Simulation summary

According to r2SCAN+D3(BJ), ZrPtS₄ (space group P2/m) has an a-axis lattice constant of 5.773 Å, a b of 3.614 Å, a cell parameter along the c axis of 5.920 Å, a ρ of 5.577 g/cm³, an average nearest-neighbor distance of 2.446 Å and an average distance d_avg from Pt to the 6 nearest atoms of 2.423 Å. According to DFT-PBE, cubic CsHgCl3 (space group Pm-3m) has a bulk modulus B of 28 GPa. At the DFT-r2SCAN level, ZrNb₃C₄ (space group R3̄m) shows a near-Fermi-level density of states (DOS, window half-width ≈ 0.4 eV) of 0.319 states/eV per atom. At the DFT-PBEsol level, a neutral Cd antisite on the S site (Cd_S) in CdBe₃SSe₃ (space group R3m) (32 atoms/cell) (remark: doubtful) shows a total spin magnetic moment of the cell of 1.998 μB. According to DFT-PBEsol, Sc₂AlN₃ (space group Immm) has a computed VBM–CBM gap of 0.41 eV. At the DFT-PBE level, a substitutional Hf impurity at the Zr site (Hf_Zr) in ordered Zr₀.₅Ti₀.₅Si (space group Pmn2₁) (x_Hf = 12.5%) shows an a-axis lattice constant of 3.724 Å, a b of 6.765 Å, a cell parameter along the c axis of 5.180 Å, an average distance from the dopant site to its 7 nearest neighbors of 2.769 Å and a volume change per atom of -0.237 %. According to PET-OMAD-S+D3(BJ) (machine-learned potential), silicon(IV) oxide (space group P2₁) has an average volume per atom of 14.4 Å³/atom. In the lab, SiO2 (P3221) shows a volume of 12.56 Å³/atom (diffraction). At the PBEsol+D3(BJ) level, a neutral P interstitial in CdP2 (space group Pna21) (24-atom cell) (remark: doubtful) shows a total spin magnetic moment of the cell of 0.324 μB and a highest spin moment of any atom of 0.089 μB. At the DFT-PBEsol level, HfV2TiO8 (space group Pm) shows an average distance d_avg from V to the 5 nearest atoms of 1.864 Å. According to DFT (LDA), an atomically thin sheet of ordered Sn₀.₅Ge₀.₅Se (space group Pmc2₁) (1 ML) (remark: doubtful: it includes the strain energy of another functional's geometry) has a formation energy per atom of -0.17 eV per atom. According to r2SCAN+SOC, TiMoN₂ (space group P3̄m1) (remark: doubtful: it includes the strain energy of another functional's geometry) has a formation energy per atom of -1.11 eV per atom. At the PW91 level, lithium zinc thiophosphate (space group I4̄) shows a computed width of the largest electronic gap close to EF of 2.655 eV and a computed gap between the highest occupied and lowest unoccupied levels of 2.655 eV. When LiZnPS4 (I-4) is measured, the band gap is 3.38 eV (powder, optical gap). According to HSEsol, a SnGeSi(100) slab (space group C2/m) (hydrogen-terminated film, 6.2 Å thick) has a computed minimum direct energy gap of 1.739 eV. According to PET-OMat-S (machine-learned potential), ScBN2 (space group C2/m) has an average volume per atom of 9.4 Å³/atom. According to rev-vdW-DF2, an atomically thin sheet of NbBiCl (space group P3m1) (1 ML) has an energy of cleavage of 0.34 J m-2. At the PET-OMat-S (machine-learned potential) level, the (11-20) surface of CuInSe2 (space group R3m) (8.2 Å film) shows a surface energy of 0.28 J m-2. According to MACE-MPA-0 (machine-learned potential), Ta₅NbAs₂P₄ (space group Cm) has an average volume per atom of 16.1 Å³/atom. At the DFT (LDA) level, a beta-lanthanum metal(001) slab (t_film = 15.4 Å) (remark: doubtful: it includes the strain energy of another functional's geometry) shows a surface energy of 0.85 J m-2. At the DFT-PBEsol level, an ordered In₀.₂Ga₀.₈P(010) slab (space group Cm) (t_film = 5.8 Å) shows an electron affinity χ of 4.99 eV. According to DFT-r2SCAN, O substituting for N (next to 3 In and 3 Y) in YInN2 (space group P-3m1) (5.56% O) has an a-axis lattice constant of 3.393 Å, a cell parameter along the c axis of 16.45 Å, an average distance from the dopant site to its 6 nearest neighbors of 2.442 Å and a volume change per atom of 0.065 %. According to DFT-PBE, NaCl-type scandium monoantimonide has an a-axis lattice constant of 5.877 Å, a ρ of 5.455 g/cm³, an average nearest-neighbor distance of 2.939 Å and a minimum interatomic distance of 2.939 Å. When it is measured, a = 5.86 Å (rock-salt). At the DFT-PBE level, Ta₂NbWO₈ (space group Imm2) (remark: doubtful: it includes the strain energy of another functional's geometry) shows a formation energy per atom of -2.43 eV per atom. At the HSE06@PBE level, an atomically thin sheet of ordered W₀.₅Mo₀.₅S₂ (biaxially strained in-plane by +1%) shows a computed width of the largest electronic gap close to EF of 2.266 eV and a computed gap between the highest occupied and lowest unoccupied levels of 2.266 eV. At the DFT-PBEsol level, the (001) surface of monoclinic Cr3Se4 (space group C2/m) (17.2 Å film) shows a total magnetic moment per atom of 1.43 μB per atom.